With r2SCAN+rVV10, we obtain for spinel In₂CdSe₄ [#227] a volume of 26.4 Å^3/atom. With a learned potential, on a structure that the potential relaxed and DFT didn't, we obtain for CaBi₂O₆ (calcium bismuth oxide) [#62] a volume of the MLFF-optimized structure without DFT optimization of 13.44 Å^3/atom, a formation energy from a machine-learning potential on its own relaxed structure without DFT relaxation of -1.458 eV/atom and an energy relative to competing phases from a machine-learning potential, on a geometry optimized with the potential but not with DFT of 24 meV/atom. With r²SCAN, we obtain for CaAlSiN3 [Cc] a r2SCAN-calculated ε_inf of 4.40. Calculations on the (111) surface of YRu2Zn20 [Fd-3m] with RPBE yield an Ead of H using RPBE of -0.32 eV, an Ead of S using RPBE of -1.75 eV and a ΔE_H* − ΔE_S* (RPBE) of 1.43 eV. As measured, HfN (Fm-3m) has a band gap of 0 eV (a metal, no gap). Calculations on HfN [P63/mmc] with r²SCAN yield a calculated band gap of 0.00 eV. With r²SCAN, we obtain for the (111) surface of Ti-Pt-Al compound TiPt₅Al [#123] a surface energy per unit area of 2.07 J/m^2. With HSE, we obtain for Zn₃Te₂Se [#119] a calculated band gap of 1.98 eV. With r2SCAN+rVV10, we obtain for the (111) surface of SnCdAg₂SeS₃ [#8] a surface energy per unit area of 0.53 J/m^2.